DFT results

According to DFT (LDA), NbSTe in P3m1, no. 156 (ordering with P3m1 symmetry, 20% of pairs unlike) (remark: doubtful) has a density of states within about 0.4 eV of the Fermi level of 0.755 states/eV per atom. According to DFT-r2SCAN, theta-TaN in P-6m2, no. 187 (at p = 12 GPa) has a volume of 10 Å³/atom. In the lab, TaN (P-6m2) at ambient pressure shows a volume of 10.78 Å³/atom (diffraction). At the DFT (LDA) level, FeCo in R-3m, no. 166 shows a density of states within about 0.2 eV of the Fermi level of 1.181 states/eV per atom, a mean Fermi velocity of 2.770 10⁵ m/s, a spin polarisation near the Fermi level of -64.05 % and a largest spin moment on one atom of 2.495 μB. As measured, Fe0.5Co0.5 (B2, Pm-3m) has an ordered moment of 3 μB (for Fe, ordered alloy, approximate value, polarised neutron diffraction). According to DFT-r2SCAN, TlCuMnN2 in P-4m2 has a net moment of 0.5 μB/atom. At the DFT-PBEsol level, NaHF2 in R-3m, no. 166 shows a lowest optical phonon at the zone centre (negative if imaginary) of 157.0 cm⁻¹ and a mean electronic relative permittivity of 1.728. At the DFT-PBEsol level, NdBC in I4mm, no. 107 shows a density of states within about 0.2 eV of the Fermi level of 2.335 states/eV per atom, a mean Fermi velocity of 0.808 10⁵ m/s, a spin polarisation near the Fermi level of 82.27 % and a largest spin moment on one atom of 2.775 μB. At the DFT-PBE level, wurtzite AlSb in P63mc, no. 186 (+1.2% (11-20) biaxial strain) shows a strain normal to the (11-20) plane of -0.689 %. At the DFT-r2SCAN level, alpha-KHF2 (ε = +1.5% along [110], all other strain components zero) shows a theoretical smallest direct gap of 7.955 eV. At the DFT-PBE level, MnFe3 in C2/m, no. 12 shows a net moment of 0.0 μB/atom. At the PBEsol+U level, Na2MnCl4 in Pbam, no. 55 (spin-unpolarized) (remark: doubtful: it includes the strain energy of another functional's geometry) shows an energy relative to the ferromagnetic start of 4418 meV per Mn atom. At the PET-MAD-S 1.6 (machine-learned potential) level, ZrTa4W3C8 in R3m, no. 160 shows an elastic constant C44 of 192.2 GPa, a Poisson's ratio (Hill average) of 0.276, a longitudinal speed of sound in a polycrystal of 5.848 km/s, a transverse speed of sound in a polycrystal of 3.255 km/s and an elastic Debye temperature of 484.5 K. According to DFT-PBEsol, FeCoPdNi in Pmmm, no. 47 ((100) biaxial strain, ε∥ = +3%, ε⊥ = 0) has a net moment of 1.4 μB/atom. Measurements on unstrained Fe0.25Co0.25Ni0.25Pd0.25 (alloy, Fm-3m) find a saturation moment per atom of 1.478 μB (magnetization isotherm at 50 K). According to DFT-PBE, Pb3ZrTi2O9 in P4mm, no. 99 has a volume of 14 Å³/atom. At the DFT (LDA) level, CsPbClBr2 in P4/mmm, no. 123 (ε = -4.5% along [100], all other strain components zero) shows a theoretical smallest direct gap of 0.740 eV. Experimentally, unstrained CsPbClBr2 (alloy, Pnma) has a band gap of 2.59 eV. At the rev-vdW-DF2 level, SbCoS3 in P4mm, no. 99 shows a lattice constant a of 4.252 Å, a lattice constant c of 5.315 Å, a density of 4.785 g/cm³ and a mean distance to the nearest neighbour of 2.288 Å. According to MS2, SnPb4CGe4 in R3m, no. 160 has a density of states within about 0.2 eV of the Fermi level of 0.204 states/eV per atom.